formula	space group	case	method	volume [Å³ per atom]	observed
Ta₃TiC₄	Pmmm	+3% uniaxial strain along [010]	PET-MAD-S 1.6 (machine-learned potential)	11.1	-
anatase TiO2	I41/amd	-2.25% uniaxial strain along [001]	Buckingham (force field)	11.2	unstrained TiO2 (I41/amd): volume 11.36 Å³/atom (diffraction)